Calculated properties

r2SCAN predicts that Nb3Mo4 (space group C2/m) has a volume of 17 Å³/atom.

GFN1-xTB (tight binding) gives N4 Nb1 Ti3 (space group No. 123) (uniaxial strain ε = +2.4% along [110]) a volume of 9 Å³/atom.

MACE-MPA-0 (machine-learned potential) gives SrZrO3 (space group Amm2) (at 1.5 GPa) a volume of 15 Å³/atom. Experiment gives SrZrO3 (Pnma) at ambient pressure a volume of 13.79 Å³/atom (diffraction).

PET-OMat-S (machine-learned potential) gives delta′-NbN (space group P63/mmc) (+3% biaxial strain in the (0001) plane) a volume of 11 Å³/atom. As measured, unstrained NbN (P63/mmc) has a volume of 10.55 Å³/atom (diffraction).

PBEsol gives Ru3NiSi8 (space group R-3m) a volume of 14 Å³/atom.

SevenNet-0 (machine-learned potential) predicts that Au3Pd2Cu2Al2 (space group P3m1) (+1.5% uniaxial strain along [0001]) has a volume of 15 Å³/atom.

non-SCC DFTB (tight binding) predicts that O2 Si1 (space group No. 154) (at a pressure of 9 GPa) has a volume of 10 Å³/atom. Experimentally, O2 Si1 (P3221) at ambient pressure has a volume of 12.55 Å³/atom (diffraction).

PBE predicts that hexagonal WSi2 has a volume of 14 Å³/atom. Measurements on WSi2 (I4/mmm) find a volume of 13.48 Å³/atom (diffraction).